Computed values

Compound	Symmetry	experimental value	Theory	Mean atomic volume [Å^3/atom]
tetragonal strontium perrhenate	P4/nnc, tetragonal	-	r²SCAN	20
orthorhombic RhBe3	Pmmn, orthorhombic	-	GGA-PBEsol	9
orthorhombic Zn(NH3)CN2	P212121, orthorhombic	-	r²SCAN+rVV10	10
cubic thorium monosilicide	Fm-3m, cubic	ThSi (Pnma): volume 24.08 Å³/atom (diffraction)	r²SCAN	28
trigonal scandium tribromide	P-31m, trigonal	-	r²SCAN+D4	31
CsHg2	Imma	-	GGA-PBEsol	35
tetragonal LiMg3In2	P4/mmm, tetragonal	-	r²SCAN	22
hexagonal BaMo3N6	P6322, hexagonal	-	r²SCAN	15
tetragonal V2WOs2Si	P4/mmm, tetragonal	-	GGA-PBEsol	13
hexagonal Li3Cu2P2	P63mc, hexagonal	-	r²SCAN	14
cubic Li3CrF6	Fm-3m, cubic	-	r²SCAN+U	11
tetragonal BaCaNi4P4	P4/mmm, tetragonal	-	r²SCAN	16
rhombohedral CdTi(BO3)2	R-3, rhombohedral	-	r²SCAN	10
orthorhombic In2Al2Si3O10	Fdd2, orthorhombic	-	r²SCAN+rVV10	16
Pd3B	Pnma	volume 12.49 Å³/atom (diffraction)	r²SCAN	13
NaBeBN2	Ima2	-	r²SCAN	10